DFT results

With HSE06, we obtain for a Bi substitutional on Sb in pyrochlore Ca2Sb2O7 (substitution level 1/8) (remark: doubtful: it includes the strain energy of another functional's geometry) a substitution energy of 2.92 eV.
With r²SCAN, we obtain for a Ti substitutional on Sc in Sc2Zr3N4 (#164) (substitution level 1/8) (remark: doubtful) a substitution energy of 0.86 eV.
Calculations on InGa2AlS6 (C2/c) with r²SCAN+D3(BJ)-ATM yield a calculated widest gap near the Fermi level of 1.816 eV and a calculated gap between filled and empty levels of 1.816 eV.
With PBEsol, we obtain for Ag2SiSeTe2 (#36) an elastic Debye temperature of 177.6 K.
Calculations on the (11-20) face of Ba2AuCuAs2 (#187) (4.4-Å-thick slab) with r²SCAN yield a surface energy of 0.65 J/m2.
Calculations on the (010) surface of HgZn2S3 (Cmc21) (10.2 Å film) with PBEsol yield a surface energy of 0.44 J/m2.
With r²SCAN, we obtain for NaSr4B3N6 (#229) a volume of 15.3 Å³/atom. Experimentally, it has a volume of 15.48 Å³/atom (diffraction).
Calculations on a W substitutional on Ta in Ta3Fe (#223) (substitution level 1/24) with r²SCAN+SOC yield a density of states within about 0.4 eV of the Fermi level of 0.676 states/eV per atom.
Calculations on an As substitutional on O in Ba3NiN2O (#123) (substitution level 1/4) with HSE06 (remark: doubtful: it includes the strain energy of another functional's geometry) yield a substitution energy of 4.91 eV.
With rMS-RPBEl, we obtain for Ag substituting for Ir in Cr3Ir (Pm-3n) (1 in 8) a density of states within about 0.4 eV of the Fermi level of 1.295 states/eV per atom.
With r²SCAN+rVV10, we obtain for a Si substitutional on N in Sr3NBi (#221) (substitution level 1/7) a substitution energy of 3.89 eV.
With PBEsol, we obtain for BaSi (#62) a density of states within about 0.4 eV of the Fermi level of 0.462 states/eV per atom.
With HSE06, we obtain for the (001) face of LaCo4B4 (#86) (5.6-Å-thick slab) (remark: doubtful: it includes the strain energy of another functional's geometry) a surface energy of 2.71 J/m2.
With HSE03, we obtain for the (010) face of Ru3Pt2Ni (#8) (6.8-Å-thick slab) a density of states within about 0.2 eV of the Fermi level of 0.616 states/eV per atom, a spin polarisation near the Fermi level of 11.38 % and a largest spin moment on one atom of 1.756 μB.
With MACE-MPA-0 (machine-learned potential), we obtain for Ni10AlIn5 (#71) a bulk modulus of 131 GPa.
With HSE06, we obtain for a Zr substitutional on vanadium in A15 V3Ir (substitution level 1/24) a density of states within about 0.4 eV of the Fermi level of 0.414 states/eV per atom.
With r²SCAN+SOC, we obtain for MgHfAs2 (#160) a density of states within about 0.2 eV of the Fermi level of 0.194 states/eV per atom and a mean Fermi velocity of 5.875 10⁵ m/s.
Calculations on a film, in (110) orientation, of Ti2TaIr (t ≈ 9 Å, outermost Ir atoms replaced with Co) with PBEsol yield a work function of 4.17 eV.
Calculations on a neutral Sb vacancy (site 1 of 2) in Sc6AsP2Sb3 (C2/m) (36-atom cell, from the pure elements) with r²SCAN+D3(BJ) (remark: doubtful: it includes the strain energy of another functional's geometry) yield a formation energy of 2.93 eV.
With HSE12, we obtain for the (101) surface of SrGaAlSe4 (P4/nbm) (7.2 Å film) a calculated smallest direct gap of 3.225 eV.
Calculations on a Mn substitutional on Hf in HfTi3C2 (#164) (with 25% manganese) with r²SCAN yield a density of states within about 0.4 eV of the Fermi level of 0.725 states/eV per atom, a spin polarisation near the Fermi level of 0.10 %, a net spin moment of the cell of 3.079 μB and a largest spin moment on one atom of 2.750 μB.
With PBEsol, we obtain for Hf2Ti3Ge4 (#14) (remark: without LO-TO splitting) a highest zone-center phonon of 328 cm-1.
With PBEsol+SOC, we obtain for the (110) surface of RuFeAl2 (Fm-3m) (4.1 Å film) a surface energy of 2.25 J/m2.
With mTASK, we obtain for Ga2Al3BAs6 (#6) a calculated widest gap near the Fermi level of 1.338 eV and a calculated gap between filled and empty levels of 1.338 eV.